First-principles data

At the PBEsol level, Cu2Mn2PAs [P4mm] shows a theoretical band gap of 0.00 eV.

At the PBEsol level, L10 NiFe [P4/mmm] (at 10 GPa) shows a net moment of 1.53 μB/atom. Experimentally, NiFe (alloy, Fm-3m) at ambient pressure has a saturation moment per atom of 1.64 μB (magnetic induction).

According to PBE, InScAl₂N₄ [Pmm2] (at the lattice parameters of InGaAl₂N₄) has a mean distance to the nearest neighbour of 1.925 Å and a mean distance from the Sc site to its 3 nearest neighbours of 2.081 Å.

At the r2SCAN level, Sc₂O₃ [R3̄c] ([11̄00] axis strained uniaxially by -2%) shows an energy relative to the unstrained cell of 3.538 meV/atom and a uniaxial stress, positive in tension of -4.848 GPa.

According to HSE06, Sr₂TiMnO₆ [P4/mmm] (under 4 GPa) (remark: not the ground state) has a largest spin moment on one atom of 2.756 μB.

At the r²SCAN+D3(BJ) level, TiOCl [Pmmn] (biaxially strained by +3% in the (001) plane, cell otherwise fixed) shows a mean distance to the nearest neighbour of 2.168 Å and a longest distance from Ti to its first shell of neighbours of 2.060 Å.

At the PBE+D3(BJ) level, As₂OTe₂ [P4/nmm] shows a lattice constant a of 3.869 Å, a lattice constant c of 14.63 Å, a density of 6.387 g/cm³, a mean distance to the nearest neighbour of 2.490 Å, a shortest distance from O to its first shell of neighbours of 2.214 Å and a longest distance from O to its first shell of neighbours of 2.214 Å.

At the PET-OMat-S+D3(BJ) (machine-learned potential) level, MgZnO₂ [Pmc2₁] ([100] axis strained by +2%, remaining dimensions unchanged) (remark: without LO-TO splitting) shows a top optical phonon of 537 cm-1.

At the PBE level, MgHgZn₂S₄ [P3m1] (+2.4% (0001) biaxial strain) shows a volume of 23.2 Å³/atom.

According to PBEsol, fcc Ni has a density of states within about 0.2 eV of the Fermi level of 1.627 states/eV per atom, a mean Fermi velocity of 2.935 10⁵ m/s, a spin polarisation near the Fermi level of -79.38 % and a largest spin moment on one atom of 0.679 μB. As measured, it has an ordered moment of 0.6 μB (fcc, for Ni, 0 K, neutron diffraction).

According to PBE, Al₂AsSb [R3m] (+0.8% (101̄0) biaxial strain) has an energy relative to the unstrained cell of 1.258 meV/atom and a mean in-plane stress, positive in tension of 0.938 GPa.

According to CHGNet 0.3.0 (machine-learned potential), Sr₃HfSn₂O₉ [P4/mmm] has a shear modulus (Hill average) of 72.14 GPa, a Young's modulus (Hill average) of 187.8 GPa, an elastic constant C11 of 285.9 GPa, an elastic constant C12 of 88.76 GPa, an elastic constant C13 of 94.51 GPa and an elastic constant C33 of 291.0 GPa.